Simulation summary

NiCoGeSi in Pmc21, (010)-oriented surface, 11.6 Å film
functional: PBEsol
work function: 4.37 eV

tetragonal WSi2, (101)-oriented surface, 6.0 Å film
functional: PBEsol
work function: 5.06 eV
experimental value: WSi2 (I4/mmm): work function = 4.7 eV (300 K)

silver selenide AgSe in F-43m, (110)-oriented surface, 12.4 Å film
functional: PBE
work function: 5.81 eV

niobium sulfide Nb2S5 in Pmmn, (010)-oriented surface, 22.6 Å film
functional: r2SCAN
work function: 5.56 eV

strontium copper antimonide SrCu2Sb2 in P4/nmm, (100)-oriented surface, 11.5 Å film
functional: r2SCAN
work function: 3.98 eV

TiMoSe4 in Pmma, sheet, 4 layers
functional: PBE+D2
work function: 5.55 eV

lead silicide PbSi7 in R3m, (11-20)-oriented surface, 9.9 Å film
functional: r2SCAN+SOC
work function: 4.59 eV

intermetallic Hf4PtCd in C2/m, (100)-oriented surface, 11.3 Å film
functional: PBEsol
work function: 4.25 eV

iridium nickel silicide Ir2NiSi6 in I4/mmm, (100)-oriented surface, 5.9 Å film
functional: r2SCAN
work function: 4.91 eV

SnGeTe2 in P4/mmm, (110)-oriented surface, 9.2 Å film
functional: WC
remark: doubtful
work function: 4.07 eV

Pt2Mo-type Ni2V in Immm, (001)-oriented surface, 15.0 Å film
functional: LDA
work function: 4.88 eV

hafnium tungsten nitride HfWN2 in P-6m2, (11-20)-oriented surface, 7.4 Å film
functional: PBE
work function: 4.21 eV

HfZrC2 in P4/mmm, (110) surface, 7.0 Å film
functional: r2SCAN+SOC
work function: 3.73 eV

platinum nickel silicide PtNiSi2 in Pmn21, (100)-oriented surface, 3.5 Å film
functional: LDA
work function: 4.80 eV

orthorhombic PtSi in Pnma, (010) surface, 3.6 Å film
functional: PBEsol
work function: 5.01 eV
experimental value: PtSi (Pnma): work function = 5.4 eV (approximate mid-value of reported values)

fluorite-type CoSi2, (111)-oriented surface, 12.3 Å film
functional: PBEsol
work function: 5.06 eV
experimental value: CoSi2 (Fm-3m): work function = 4.77 eV (photoemission in ultrahigh vacuum)